| Compound | Space group | expt. | Method | Result |
|---|---|---|---|---|
| rhombohedral chromium(III) sulfide | - | a = 5.936, c = 16.669 Å (powder, X-ray diffraction) | DFT-r2SCAN | cell length a 5.954 Å; lattice parameter c 16.79 Å |
| monoclinic CdHg4ZnSe3Te3 | Cm | - | SevenNet-l3i5 (machine-learned potential) | isotropic aggregate VS 1.316 km s⁻¹; Debye temperature derived from elastic moduli 138.2 K |